{"compound": "tetragonal BiLiGeS4", "space_group": "No. 126", "method": "DD-RSH-CAM with spin-orbit coupling", "calculated bandgap difference (lowest direct − fundamental, DD-RSH-CAM) [eV]": 0.03}
{"compound": "FeSeS", "space_group": "P21/c", "method": "r2SCAN+rVV10", "mean atomic volume [Å3/atom]": 14.8}
{"compound": "triclinic AlK6O3", "space_group": "No. 2", "method": "r2SCAN, for the best-conducting or the mean polarisation", "energy ħω_pl of the lowest plasma resonance (highest-conductivity or mean polarisation) [eV]": 2.44}
{"compound": "trigonal Zn3Si4H4Br6", "space_group": "No. 164", "method": "r2SCAN+rVV10 with independent particles and HSE06's gap, where absorption reaches 1 per μm", "remark": "by direct transitions alone, 1.13 eV above the indirect gap", "photon energy at which the absorption coefficient reaches 1 μm⁻¹ [eV]": 3.24}
{"compound": "rhombohedral InGeAsS", "space_group": "No. 160", "method": "HSE06", "calculated Eg [eV]": 1.45}
{"compound": "orthorhombic MnSiN2", "space_group": "No. 33", "method": "derived from Berry phases under strain for piezoelectricity (r2SCAN, with HSE06's ε∞)", "clamped-film sensing figure of merit [GV/m]": 8.3}
{"compound": "orthorhombic PtCa2O4", "space_group": "No. 55", "system": "temperature: 300", "method": "Boltzmann equation in the hybrid HSE06", "average lattice thermal conductivity at 300 K from the Boltzmann transport equation (HSE06) [W/m-K]": 15.94, "smallest eigenvalue of the HSE06 κl tensor at 300 K [W/m-K]": 7.28, "lattice thermal conductivity anisotropy κ_max/κ_min at 300 K (HSE06)": 4.1, "mean relative phonon linewidth at 300 K (HSE06) [%]": 1.2, "κC/(κP + κC) at 300 K (phonon BTE, HSE06) [%]": 2.00}
{"compound": "Li3Se4", "space_group": "P-6m2", "method": "r2SCAN+D4", "magnetization M [μB per atom]": 0.00}
{"compound": "orthorhombic TaIrO4", "space_group": "No. 18", "method": "r2SCANh", "calculated minimum direct band gap [eV]": 2.63, "calculated fundamental gap including spin–orbit effects [eV]": 2.27, "ρ_calc [g/cc]": 11.03, "decomposition energy ΔEd (compound minus competing phases) [meV atom⁻¹]": 76}
{"compound": "pyrochlore Hf2Gd2O7", "method": "r2SCAN", "maximum local moment m_max [μ_B]": 6.86, "saturation magnetization [T]": 0.00, "min(E_non-FM) − EFM [meV per magnetic atom]": -2}
{"compound": "Zr2GaC", "space_group": "P63/mmc", "system": "(10-11) surface", "method": "r2SCAN", "surface energy per unit area [J m⁻²]": 1.94}
{"compound": "ScS", "space_group": "P63/mmc", "system": "spin-orbit: if heavy", "method": "isotropic Eliashberg theory in r2SCAN", "isotropic Migdal–Eliashberg critical temperature [K]": 2.4, "experiment": "ScS (Fm-3m): superconducting temperature = 4.8 K (by specific heat, on a polycrystal)"}